Calculated properties

SevenNet-0 (machine-learned potential) run on Bi4PO4I (C2/m) finished: formation energy = -0.87 eV/atom
GW (G0W0@LDA) run on WZ InP finished: calculated band gap = 1.01 eV [experiment: InP (P63mc): band gap = 1.42 eV (nanostructure, 300 K, photoluminescence)]
rev-vdW-DF2 run on Ge4S2SeTe (Pm) finished: lattice constant a = 4.457 Å, lattice constant b = 3.864 Å, lattice constant c = 10.93 Å, density = 4.949 g/cm³, mean distance to the nearest neighbour = 2.506 Å, β of the conventional cell = 90.15 °
LDA run on Sn3S2Se (I4/mmm) finished: formation energy = -0.44 eV/atom
PBEsol run on SrCaNb2O6 (P4/mmm) finished: density of states within about 0.2 eV of the Fermi level = 0.235 states/eV per atom
PBEsol run on TaVC2 (P4/mmm) (remark: without LO-TO splitting) finished: highest zone-center phonon = 700 cm-1
MACE-MPA-0 (machine-learned potential) run on Pd8Ge3Si (P-6m2) finished: formation energy = -0.45 eV/atom
PBE+U run on Li2MoNi3O8 (P63mc) finished: lattice constant a = 5.868 Å, lattice constant c = 9.562 Å
PBE run on Ga2AlAs3 (Cc) finished: electron effective mass = 0.04 m_e
PBEsol run on beta′-NbRu, +1% axial strain along [110] at fixed cross-section finished: calculated band gap = 0.00 eV
optB88-vdW run on rutile SnO2, +0.8% uniaxial deformation along [001] finished: volume = 13.0 Å³/atom [experiment: unstrained SnO2 (P42/mnm): volume = 11.91 Å³/atom (diffraction)]
PBE run on CdHg2ZnTe4 (Pmm2) finished: formation energy = -0.30 eV/atom
HSE06 run on rock-salt LiH (remark: doubtful: the k-points may have missed a band edge, or a crossing of bands) finished: calculated band gap = 3.99 eV
PBEsol run on V4ZrN5 (R-3m) finished: formation energy = -1.29 eV/atom
vdW-DF2 run on Zn3P2O8 (C2/c) (remark: doubtful) finished: hole mass (harmonic mean over directions) = 3.617 m_e
PBEsol run on Ag5CdSn2 (Pmm2) finished: density of states within about 0.2 eV of the Fermi level = 0.250 states/eV per atom
PBEsol+D3 run on NaGaSe2 (I-42d) finished: electron effective mass = 0.20 m_e
GFN1-xTB (tight binding) run on α-Si3N4, +2% biaxial strain parallel to (0001) finished: energy relative to the unstrained cell = 9.734 meV/atom, mean in-plane stress, positive in tension = 6.829 GPa
PBE run on GeZnO2 (P3m1) finished: volume = 15.6 Å³/atom
MACE-MPA-0 (machine-learned potential) run on NaNbO3 (R3m), +2.4% biaxial strain parallel to (0001) finished: energy relative to the unstrained cell = 10.50 meV/atom, mean in-plane stress, positive in tension = 5.165 GPa
PET-OMat-S (machine-learned potential) run on NbC (P-6m2) (remark: without LO-TO splitting) finished: highest zone-center phonon = 448 cm-1 [experiment: NbC (Fm-3m): zone-centre TO phonon = 17 THz (zone-centre optical mode, TO and LO not distinguished)]
rev-vdW-DF2 run on WVS2Te2 (P-6m2) finished: density of states within about 0.2 eV of the Fermi level = 0.431 states/eV per atom, spin polarisation near the Fermi level = -26.83 %, largest spin moment on one atom = 0.682 μB
PBEsol run on BaNaAgSnSe4 (C2) finished: calculated smallest direct gap = 0.991 eV
PBEsol run on CdHgSSe (P3m1) finished: shear modulus (Hill average) = 14.83 GPa, Young's modulus (Hill average) = 40.85 GPa, elastic constant C11 = 76.62 GPa, elastic constant C12 = 48.30 GPa, elastic constant C13 = 40.03 GPa, elastic constant C33 = 88.36 GPa